Calculated properties

Crystal; Space group; System; Theory; Remark; Result; measured
beta-Si₃N₄; P6₃/m; +2.25% biaxial strain in the (0001) plane; DFT (PBEsol); doubtful; mean electron effective mass 0.81 m_e; Si3N4 (amorphous): electron mass = 0.5 m_e (film, approximate value)
cubic CdCuAl₄O₈; F4̄3m; -; MACE-MPA-0 (machine-learned potential); -; bulk modulus 168 GPa; -
BaSO4; Cmcm; -; WC; -; calculated band gap 5.8 eV; -
CdMnCl₄; -; freestanding sheet, +3.6% biaxial strain in its plane; DFT (PBE); -; calculated band gap 2.0 eV; -
monoclinic Na₂CO₃; -; -; mBJ; doubtful; hole mass (harmonic mean over directions) 4.445 m_e; -
orthorhombic MgHfZr₂; Pmm2; at 8 GPa; DFT (PBEsol); -; calculated band gap 0.0 eV; -
ScMn6Ge6; P6/mmm; +3% uniaxial strain along [1-100]; DFT (PBEsol); -; "density of states within about 0.4 eV of the Fermi level 0.557 states/eV per atom; spin polarisation near the Fermi level 3.15 %; largest spin moment on one atom 2.065 μB"; unstrained ScMn6Ge6 (P6/mmm): ordered moment = 2.12 μB (for Mn, 1.5 K, neutron powder diffraction)
cubic BaTi₂SnO₆; Fm3̄m; -; SevenNet-0 (machine-learned potential); -; lowest optical phonon at the zone centre (negative if imaginary) -225.8 cm⁻¹; -
LuMn4Al8; I4/mmm; at 2 GPa; DFT (PBEsol); -; volume 14 Å³/atom; -
MgCdF4; Cmmm; +3% biaxial strain in the (010) plane, other dimensions held; DFT (PBEsol); -; "mean distance to the nearest neighbour 2.091 Å; shortest distance from Mg to its first shell of neighbours 2.049 Å; longest distance from Mg to its first shell of neighbours 2.086 Å"; -
trigonal Mn₂SSe; P3m1; -0.8% biaxial strain in the (10-10) plane; PET-OMat-S (machine-learned potential); not the ground state; "energy relative to the unstrained cell 0.873 meV/atom; mean in-plane stress, positive in tension -0.658 GPa"; -
orthorhombic Re₂Ag; Fmmm; -; PET-OMAD-S (machine-learned potential); -; formation energy 0.4 eV/atom; -